DFT results

With PBE, we obtain for zincblende SiC (applied [001]–[110] shear of +1.5%) (remark: without LO-TO splitting) a highest zone-center phonon frequency of 784 cm-1. In experiments on unstrained SiC (3C (zinc blende), F-43m), the highest zone-centre phonon is 797.5 cm⁻¹ (292 K, FTIR reflectance).

Calculations on rocksalt GaN [Fm3̄m, cubic] with PBEsol yield a calculated band gap of 0.52 eV. Experimentally, GaN (phase not stated) has a band gap of 3.5 eV (direct, at low temperature).

With PET-MAD-S 1.6 (machine-learned potential), we obtain for Pb2GaSbO6 [P4/mmm] an elastic constant C44 of 84.27 GPa.

With TPSS, we obtain for VTaCSi [R3m, rhombohedral] a calculated band gap of 0.00 eV.